Within r2SCAN, a platinum-for-silver substitution (Pt_Ag) in orthorhombic Zn8Ag2Ir (space group Immm) (substituted fraction x = 1/8) is found to have a unit cell dimension a of 4.197 angstrom, a lattice constant b of 6.775 angstrom, a lattice constant c of 11.46 angstrom, a ⟨d⟩ from the doped site to its 10 NNs of 2.624 angstrom and a volume change per atom of -0.346 %. A sulfur-for-selenium substitution (S_Se) in a sheet of AgScP2Se6 (substituted fraction x = 1/18) was studied in r2SCAN, where its ionisation energy equals 5.96 eV. Within r2SCAN, a neutral arsenic-site vacancy (V_As) (site 1 of 2) in trigonal Al2GaN2As (space group P3m1) (48-atom supercell) is found to have a mean density of states in a window of roughly ±0.4 eV centred on EF of 0.124 states/eV per atom. Ca substituting for W in WP2 (space group Cmc21) (1 in 12) was studied in r2SCAN, where its substitution energy E_sub equals 1.49 eV. Within optB88-vdW, Sb substituting for Ni in L12 Ni3Ge (space group Pm-3m) (4.17% Sb) is found to have a mean density of states in a window of roughly ±0.4 eV centred on EF of 0.620 states/eV per atom. A gallium-for-aluminum substitution (Ga_Al) (next to 9 Al and 3 Cr) in α-Al8Cr5 (space group R3m) (substituted fraction x = 1/16) was studied in PET-OMat-S (machine-learned potential), where its substitution energy E_sub equals 0.22 eV. the (100) monoclinic LaBS3 surface (space group P2_1/m) (d_slab = 20.1 Å) was studied in LDA, where its theoretical lowest direct band-gap energy E_dir equals 1.511 eV. Measurements on bulk LaBS3 (Pna21) find a band gap of 3.18 eV. A neutral tungsten-site vacancy (V_W) (site 1 of 2) in tetragonal ordered W0.5Mo0.5 (space group P4/nmm) (W-rich limit, 32-atom supercell) was studied in N12 (remark: doubtful: it includes the strain energy of another functional's geometry), where its formation energy E_f equals 3.58 eV. A fluorine-for-oxygen substitution (F_O) (site 2 of 6) in orthorhombic TaScMgO5 (space group Amm2) (substituted fraction x = 1/30) was studied in r2SCAN+rVV10, where its total magnetic moment per cell equals 1 μB and its max. atomic spin moment ms equals 0.271 μB. Within PET-MAD-S 1.6 (machine-learned potential), a niobium-for-hafnium substitution (Nb_Hf) in hexagonal HfBe2 (space group P6/mmm) (substituted fraction x = 1/12) is found to have a substitution energy E_sub of -0.05 eV. The (11-20) surface of PbHfO3 (space group R-3) (11.0 Å film) was studied in r2SCAN, where its average nearest-neighbour interatomic distance equals 2.082 angstrom, its distance between the top and bottom atomic planes of the slab equals 10.08 angstrom and its separation of the closest pair of atoms equals 1.964 angstrom. A neutral cesium self-interstitial (Cs_i) in trigonal VMnCsCl6 (space group P312) (27-atom supercell) was studied in HSE06, where its mean density of states in a window of roughly ±0.4 eV centred on EF equals 0.149 states/eV per atom, its near-EF spin polarization equals 100 %, its total magnetic moment per cell equals 22 μB and its max. atomic spin moment ms equals 4.634 μB.